{"compound": "wurtzite MgSe", "space_group": "#186", "method": "LDA", "hole mass (harmonic mean over directions) [m_e]": 0.469}
{"compound": "rock-salt ClLi", "space_group": "#225", "method": "PBEsol", "remark": "doubtful", "hole mass (harmonic mean over directions) [m_e]": 1.109}
{"compound": "niccolite (AsNi)", "method": "PBEsol", "density [g/cm³]": 7.989, "mean distance to the nearest neighbour [Å]": 2.419, "lattice constant a [Å]": 3.601, "lattice constant c [Å]": 4.946, "mean distance from the As site to its 6 nearest neighbours [Å]": 2.419, "lab value": "density = 7.57 g/cm³ (hexagonal), a = 3.6, c = 5.01 Å (AsNi type)"}
{"compound": "α-AlH₃", "system": "at 5 GPa", "method": "PBE0", "calculated smallest direct gap [eV]": 5.199, "lab value": "AlH3 (R-3c) at ambient pressure: optical gap = 3.72 eV (powder, UV-vis diffuse reflectance absorption edge)"}
{"compound": "LiF", "space_group": "Fm-3m", "system": "+1% uniaxial strain along [001]", "method": "PBEsol", "lowest optical phonon at the zone centre (negative if imaginary) [cm⁻¹]": 273.1}
{"compound": "LiMgP", "space_group": "#216", "system": "cell parameters taken from LiMgAs", "method": "PBEsol", "mean distance to the nearest neighbour [Å]": 2.664, "mean distance from the P site to its 8 nearest neighbours [Å]": 2.664}
{"compound": "AlGaP₂", "space_group": "#115", "method": "PBEsol", "remark": "doubtful", "mean electron mass [m_e]": 0.41}
{"compound": "AuCu3-type In₃Sc", "space_group": "#221", "method": "PBEsol", "remark": "without LO-TO splitting", "top optical phonon [cm-1]": 190}
{"compound": "rock-salt NSc", "space_group": "#225", "system": "ε_biax = +2.25% in the (001) plane", "method": "WC", "volume [Å³/atom]": 11.6, "lab value": "unstrained NSc (Fm-3m): volume = 10.94 Å³/atom (diffraction)"}
{"compound": "CsNaS", "space_group": "#129", "method": "PET-MAD-S 1.6 (machine-learned potential)", "mean lattice thermal conductivity at 300 K [W/(m K)]": 1.546, "lattice thermal conductivity across the c axis at 300 K [W/(m K)]": 1.700, "lattice thermal conductivity along the c axis at 300 K [W/(m K)]": 1.240, "mean lattice thermal conductivity at 300 K with a single isotope of each element [W/(m K)]": 1.548}
{"compound": "zinc-blende GaP", "space_group": "F-43m", "system": "-0.5% biaxial strain in the (001) plane", "method": "LDA", "mean electron mass [m_e]": 0.31, "lab value": "GaP (F-43m): electron mass = 0.25 m_e (n-type, cyclotron mass, B along [100], pulsed-field cyclotron resonance)"}
{"compound": "AlBP₂", "space_group": "#160", "system": "-2% axial strain in the [112̄0] direction", "method": "PBEsol", "energy relative to the unstrained cell [meV/atom]": 3.789, "uniaxial stress, positive in tension [GPa]": -3.762}
{"compound": "Al₃As₄Ga", "space_group": "#121", "method": "PBEsol", "volume [Å³/atom]": 22.9}
{"compound": "B₆P", "space_group": "#166", "system": "ε_biax = +1.2% in the (0001) plane", "method": "HSE06@PBE", "calculated smallest direct gap [eV]": 3.416}
{"compound": "AlAs", "method": "revTPSS", "calculated band gap [eV]": 1.46, "lab value": "band gap = 2.15 eV (300 K)"}
{"compound": "TaZrC2", "space_group": "I41/amd", "method": "WC", "density of states within about 0.2 eV of the Fermi level [states/eV per atom]": 0.275}